Compound & Space group & System & measured & Method & Remark & Result \\
\hline
rhombohedral C₄Si (101̄1) & R3̄m & 9.5 Å slab & - & PBE & - & computed bandgap 0.00 eV \\
MnAl6 & Cmcm & Ti substituting for Mn, 1 in 4 & - & PBEsol & - & energy of substitution 1.28 eV \\
orthorhombic InGa₂As₃ (010) & Imm2 & 18.7 Å slab & - & PBE & - & EA 4.42 eV \\
trigonal MoP & P3m1 & P(Mo)× defect, supercell size: 36 atoms, chemical potential limit: P-rich & - & PET-MAD-S 1.6 (machine-learned potential) & - & defect formation enthalpy ΔHf 1.75 eV \\
KRbSn2O3 & R-3m & - & - & MACE-MPA-0 (machine-learned potential) & - & formation energy from the elements -1.56 eV atom⁻¹ \\
Ti2S3Se & P3m1 & neutral S-on-Se antisite, 24-atom cell & - & GFN1-xTB (tight binding) & doubtful: it relaxed to a cell whose proportions differ from the given one's by over 8% & density of states N(E) averaged over approximately EF ± 0.4 eV 0.774 states/eV per atom \\
B20 FeSi (001) & - & 6.7 Å slab & - & PBE & doubtful & workfunction 4.60 eV \\
hexagonal In₂TeSe & P6₃mc & two-dimensional structure, 1 ML & - & HSE06 & - & computed minimum vertical band gap 1.922 eV \\
ZrSnS₄ & - & (110)-oriented film, approximately 8 Å thick, {100} in cubic notation, with selenium replacing the outermost sulfur & - & r2SCAN & - & computed bandgap 1.00 eV \\
monoclinic SnGeSi₆C₈ & Cm & - & - & GFN1-xTB (tight binding) & doubtful & electron effective mass 0.44 m_e \\
hexagonal InTe & P6̄m2 & two-dimensional structure, 2 monolayers & - & LDA & doubtful & EA 4.34 eV \\
Mo2CuAl5 & P4/mmm & neutral Cu-on-Mo antisite (next to 12 Al), 32-atom cell & - & PBEsol & - & density of states N(E) averaged over approximately EF ± 0.4 eV 0.231 states/eV per atom \\
cubic RuCoZnGe (110) & F4̄3m & 6.2 Å slab & - & PBE & - & density of states N(E) averaged over approximately EF ± 0.2 eV 0.997 states/eV per atom \\
Si3GeSn2 & I-4m2 & - & - & PBEsol & - & B0 67 GPa \\
AlInSc2O6 & Cm & - & - & PBE & - & hole effective mass mh* harmonically averaged over directions 2.090 m_e \\
Ni & - & (101̄0)-oriented film, t ≈ 9 Å, outermost Ni atoms replaced with Au & - & PBE & - & density of states N(E) averaged over approximately EF ± 0.2 eV 1.602 states/eV per atom; spin polarization around the Fermi energy -79.47 %; max. atomic spin moment ms 0.672 μB \\
rhombohedral Ga₅P₂As₃ & R3m & S(P) defect (site 2 of 2), 1 out of 8 & - & LDA & doubtful: it includes the strain energy of another functional's geometry & energy of substitution 0.18 eV \\
trigonal GaAlN₂ (112̄0) & P3m1 & 4.8 Å slab & - & PBE & - & surface energy γ 1.99 J/m2 \\
1T-NbS2 & P-3m1 & neutral Nb vacancy, under +1% of biaxial strain in the (0001) plane, 27-atom cell & - & GFN1-xTB (tight binding) & doubtful: it relaxed to a cell whose proportions differ from the given one's by over 8% & density of states N(E) averaged over approximately EF ± 0.4 eV 1.082 states/eV per atom \\
half-Heusler YNiBi & F-43m & neutral Bi-on-Y antisite, 24-atom cell & - & PBEsol & - & computed largest eigenvalue gap in the neighborhood of the Fermi level 0.208 eV; computed energy separation between the highest filled and lowest empty states 0.208 eV \\
orthorhombic Y₂AlSi₂ & Immm & - & - & r2SCAN & - & density of states N(E) averaged over approximately EF ± 0.2 eV 0.436 states/eV per atom \\
monoclinic Ge₃Si₃N₈ & Pm & V(N)× defect (site 1 of 8), 28-atom host supercell, chemical potentials taken from the elemental phases & - & PET-OMat-S (machine-learned potential) & - & defect formation enthalpy ΔHf 3.05 eV \\
tetragonal CoNiCdGe (110) & P4mm & 4.0 Å slab & - & PBEsol & - & average nearest-neighbour interatomic distance 2.474 Å; slab thickness between the outermost nuclei 2.563 Å; shortest nearest-neighbor distance 2.380 Å \\
Ta3NbS7Se & P3m1 & Sb substituting for Se, 1 in 4 & - & r2SCAN+D3(BJ) & doubtful: the cells may differ in a second way, such as a distortion that only some of them made, so their differences needn't come from the stated change & energy of substitution 1.75 eV \\
Rb2S & - & (111) film, about 9 Å thick, with Cs for the outermost Rb & - & PBE & - & E_vac − E_VBM 2.48 eV \\
orthorhombic CsRbO₂ (100) & Imm2 & 4.2 Å slab & - & HSE06@PBE & - & EA 0.81 eV \\
trigonal Mg₂ZnO₃ & P3̄m1 & - & - & PBE+U & - & computed bandgap 3.57 eV \\
Si-II (001) & - & 12.4 Å slab & - & LDA & doubtful & density of states N(E) averaged over approximately EF ± 0.2 eV 0.414 states/eV per atom \\
SnSi4Ge5 & Cm & neutral Ge vacancy (site 5 of 5), 30-atom cell, from the pure elements & - & r2SCAN & doubtful: it includes the strain energy of another functional's geometry & defect formation enthalpy ΔHf 2.66 eV \\
Cs2IBr & I4/mmm & S substituting for Br, under -0.8% of biaxial strain in the (001) plane, 1 in 8 & - & PBEsol & - & net spin magnetisation per cell 1 μB; max. atomic spin moment ms 0.412 μB \\
monoclinic Sc₂InN₃ & C2/m & - & - & PET-MAD-S 1.6 (machine-learned potential) & - & volume 11.7 Å³/atom \\
monoclinic Te & C2 & - & Te (P3221): volume 33.77 Å³/atom (diffraction) & PET-OMat-S+D3(BJ) (machine-learned potential) & - & volume 32.7 Å³/atom \\